Simulation summary

Experimentally, YbB6 (Pm-3m) has a Debye temperature of 763 K. At the vdW-DF2 level, cubic ytterbium hexaboride (YbB6) (space group Pm-3m, #221) shows a longitudinal speed of sound of 6.89 km/s, a transverse speed of sound of 3.93 km/s and a Debye temperature of 558 K. Measurements on Au (Fm-3m) find a longitudinal speed of sound of 3.24 km/s (polycrystal, 295 K), a transverse speed of sound of 1.194 km/s and a Debye temperature of 175 K (from electrical resistivity). According to SCAN, gold (Au) has a longitudinal speed of sound of 3.13 km/s, a transverse speed of sound of 0.890 km/s and a Debye temperature of 116 K. At the BLYP level, EuAuSb (space group P63/mmc) shows a longitudinal speed of sound of 2.69 km/s, a transverse speed of sound of 1.39 km/s and a Debye temperature of 148 K. When Mn2SiO4 (Pnma) is measured, the longitudinal speed of sound is 6.988 km/s (olivine, single crystal, 298 K, Hill average of single-crystal constants, resonance), the transverse speed of sound is 3.636 km/s (olivine, single crystal, 298 K, Hill average of single-crystal constants, resonance) and the Debye temperature is 535 K (300 K, from elastic constants). At the BEEF-vdW level, orthorhombic manganese orthosilicate (Mn2SiO4) (space group Pnma, #62) shows a longitudinal speed of sound of 6.42 km/s, a transverse speed of sound of 3.22 km/s and a Debye temperature of 466 K. Experimentally, ZrCoSb (F-43m) has a longitudinal speed of sound of 5.623 km/s, a transverse speed of sound of 3.123 km/s (polycrystal, 96% dense, ultrasonic pulse-echo) and a Debye temperature of 399 K (from elastic constants, from measured speeds of sound). At the MS2 level, half-Heusler ZrCoSb (space group F-43m, #216) shows a longitudinal speed of sound of 5.68 km/s, a transverse speed of sound of 3.27 km/s and a Debye temperature of 409 K. When Bi2Te3 (R-3m) is measured, the longitudinal speed of sound is 2.8 km/s (polycrystal, 300 K, resonant ultrasound), the transverse speed of sound is 1.55 km/s (polycrystal, 300 K, resonant ultrasound) and the Debye temperature is 160 K. According to DFT (PBEsol), rhombohedral Bi2Te3 (space group R-3m) has a longitudinal speed of sound of 2.81 km/s, a transverse speed of sound of 1.65 km/s and a Debye temperature of 162 K. As measured, KTaO3 (Pm-3m) has a Debye temperature of 594 K (cubic perovskite, from elastic constants). At the BLYP level, perovskite potassium tantalate shows a longitudinal speed of sound of 7.09 km/s, a transverse speed of sound of 4.20 km/s and a Debye temperature of 581 K. In the lab, CrB2 (P6/mmm) shows a Debye temperature of 570 K (calorimetric, low temperature, acoustic modes only convention, low-temperature heat capacity). According to DFT (PBEsol), AlB2-type CrB2 (space group P6/mmm) has a longitudinal speed of sound of 9.93 km/s, a transverse speed of sound of 6.01 km/s and a Debye temperature of 1005 K. In the lab, Ti3SiC2 (P63/mmc) shows a longitudinal speed of sound of 9000 m/s, or 9 km/s, a transverse speed of sound of 5.613 km/s (polycrystal, ultrasonic pulse-echo) and a Debye temperature of 700 K. According to revPBE+D3, hexagonal titanium silicon carbide (Ti3SiC2) (space group P63/mmc, #194) has a longitudinal speed of sound of 9.43 km/s, a transverse speed of sound of 5.83 km/s and a Debye temperature of 848 K. As measured, Nb2AlC (P63/mmc) has a longitudinal speed of sound of 7.125 km/s (polycrystal, ultrasonic speeds of sound), a transverse speed of sound of 4306 m/s (211 MAX phase) and a Debye temperature of 577 K (211 MAX phase, from elastic constants). According to revPBE+D3, Nb2AlC MAX phase (space group P63/mmc, #194) has a longitudinal speed of sound of 7.41 km/s, a transverse speed of sound of 4.39 km/s and a Debye temperature of 598 K. Experimentally, Na3Si17 (Fd-3m) has a Debye temperature of 575 K (type-II clathrate, calorimetric, heat capacity). At the optB88-vdW level, type-II clathrate Na3Si17 shows a longitudinal speed of sound of 7.70 km/s, a transverse speed of sound of 4.47 km/s and a Debye temperature of 542 K. Experiment gives NaF (Fm-3m) a longitudinal speed of sound of 5.67 km/s (298 K), a transverse speed of sound of 3.33 km/s (cubic, single crystal, 298 K) and a Debye temperature of 492 K (from elastic constants at 4.2 K). At the vdW-DF3-opt2 level, rock-salt sodium fluoride (space group Fm-3m, #225) shows a longitudinal speed of sound of 5.82 km/s, a transverse speed of sound of 3.46 km/s and a Debye temperature of 491 K. Experimentally, LaTe3 (Cmcm) has a Debye temperature of 180.4 K (single crystal, calorimetric, relaxation calorimetry). At the DFT (PBE) level, orthorhombic lanthanum tritelluride (LaTe3) (space group Cmcm, #63) shows a longitudinal speed of sound of 2.27 km/s, a transverse speed of sound of 1.31 km/s and a Debye temperature of 85.8 K. In the lab, RbOs2O6 (Fd-3m) shows a Debye temperature of 230 K (beta-pyrochlore, powder, 1 K, calorimetric, specific heat). At the r2SCAN+rVV10 level, RbOs2O6 (space group Fd-3m) shows a longitudinal speed of sound of 5.88 km/s, a transverse speed of sound of 3.42 km/s and a Debye temperature of 465 K. In the lab, TlSe (I4/mcm) shows a Debye temperature of 180 K (tetragonal). At the vdW-DF2 level, tetragonal TlSe (space group I4/mcm) shows a longitudinal speed of sound of 2.12 km/s, a transverse speed of sound of 1.09 km/s and a Debye temperature of 111 K. Measurements on Zn (P63/mmc) find a longitudinal speed of sound of 4170 m/s (298 K, rolled), a transverse speed of sound of 2.4 km/s (isotropic) and a Debye temperature of 327 K (hcp). At the SCAN level, hcp Zn (space group P63/mmc) shows a longitudinal speed of sound of 4.30 km/s, a transverse speed of sound of 2.47 km/s and a Debye temperature of 320 K. Measurements on Bi (R-3m) find a longitudinal speed of sound of 2200 m/s (polycrystal), a transverse speed of sound of 1.1 km/s (293 K, isotropic solid) and a Debye temperature of 120 K (moderate-temperature value). At the r2SCAN+rVV10 level, rhombohedral bismuth (space group R-3m, #166) shows a longitudinal speed of sound of 2.43 km/s, a transverse speed of sound of 1.33 km/s and a Debye temperature of 128 K. As measured, MgNi3C (Pm-3m) has a Debye temperature of 280 K (polycrystal, calorimetric, relaxation calorimetry). At the BLYP level, antiperovskite MgNi3C shows a longitudinal speed of sound of 5.92 km/s, a transverse speed of sound of 2.65 km/s and a Debye temperature of 381 K. At the optB88-vdW level, hexagonal GdAgGe (space group P-62m, #189) shows a longitudinal speed of sound of 4.03 km/s, a transverse speed of sound of 2.29 km/s and a Debye temperature of 273 K. At the revPBE+D3 level, LiYF4 (space group I41/a) shows a longitudinal speed of sound of 5.59 km/s, a transverse speed of sound of 2.87 km/s and a Debye temperature of 413 K. At the DFT-LDA level, monoclinic FeTe2O5Br (space group P21/c, #14) (remark: it relaxed far from the starting structure) shows a longitudinal speed of sound of 3.77 km/s, a transverse speed of sound of 2.07 km/s and a Debye temperature of 273 K. In experiments on Y (P63/mmc), the longitudinal speed of sound is 4280 m/s (α), the transverse speed of sound is 2.52 km/s and the Debye temperature is 244.4 K (α, calorimetric, at 0 K). At the optB86b-vdW level, alpha-yttrium shows a longitudinal speed of sound of 3.97 km/s, a transverse speed of sound of 2.21 km/s and a Debye temperature of 231 K. Measurements on ZnS (F-43m) find a longitudinal speed of sound of 5.38 km/s (sphalerite), a transverse speed of sound of 2.78 km/s (from the shear modulus and density) and a Debye temperature of 315 K (zincblende). According to revTPSS, zinc-blende ZnS (space group F-43m) has a longitudinal speed of sound of 5.29 km/s, a transverse speed of sound of 2.77 km/s and a Debye temperature of 337 K. At the DFT (r2SCAN) level, tetragonal RuIn3 (space group P42/mnm, #136) shows a longitudinal speed of sound of 4.50 km/s. Measurements on MgO (Fm-3m) find a longitudinal speed of sound of 9.7 km/s (rock salt, polycrystal), a transverse speed of sound of 6.05 km/s (Voigt-Reuss-Hill average of measured elastic constants) and a Debye temperature of 942 K (298 K, from elastic constants, sound velocities). At the LAK level, magnesium oxide (MgO) shows a longitudinal speed of sound of 9.92 km/s, a transverse speed of sound of 6.17 km/s and a Debye temperature of 961 K. As measured, ZnTe (F-43m) has a longitudinal speed of sound of 3.8 km/s (298 K) and a Debye temperature of 225 K (from low-temperature elastic constants, on a single crystal). At the AM05 level, zinc telluride (ZnTe) shows a longitudinal speed of sound of 3.76 km/s, a transverse speed of sound of 2.09 km/s and a Debye temperature of 225 K. Experiment gives YB6 (Pm-3m) a Debye temperature of 706 K (CaB6-type cubic, single crystal, calorimetric, low-temperature specific heat). At the vdW-DF2 level, cubic yttrium hexaboride (YB6) (space group Pm-3m, #221) shows a longitudinal speed of sound of 8.62 km/s, a transverse speed of sound of 4.65 km/s and a Debye temperature of 660 K. Measurements on LiTi2O4 (Fd-3m) find a Debye temperature of 657 K (normal spinel, ceramic, calorimetric, specific heat). At the r2SCAN+D3 level, spinel LiTi2O4 (space group Fd-3m) shows a longitudinal speed of sound of 7.99 km/s, a transverse speed of sound of 4.42 km/s and a Debye temperature of 669 K. In experiments on GaS (P63/mmc), the Debye temperature is 215 K (hexagonal). According to LAK, beta-gallium(II) sulfide (space group P63/mmc, #194) has a longitudinal speed of sound of 4.40 km/s, a transverse speed of sound of 2.39 km/s and a Debye temperature of 249 K. As measured, NbFeSb (F-43m) has a Debye temperature of 375 K (polycrystal, calorimetric, C/T vs T² fit below 11 K). According to BLYP, half-Heusler niobium iron antimonide has a longitudinal speed of sound of 5.38 km/s, a transverse speed of sound of 2.89 km/s and a Debye temperature of 361 K. At the r2SCAN+rVV10 level, orthorhombic Ba2BiFeS5 (space group Pnma, #62) shows a longitudinal speed of sound of 3.61 km/s, a transverse speed of sound of 2.06 km/s and a Debye temperature of 226 K. Experiment gives CdSnP2 (I-42d) a Debye temperature of 264 K (chalcopyrite). According to r2SCAN+D4, chalcopyrite CdSnP2 (space group I-42d) has a longitudinal speed of sound of 4.76 km/s, a transverse speed of sound of 2.56 km/s and a Debye temperature of 287 K.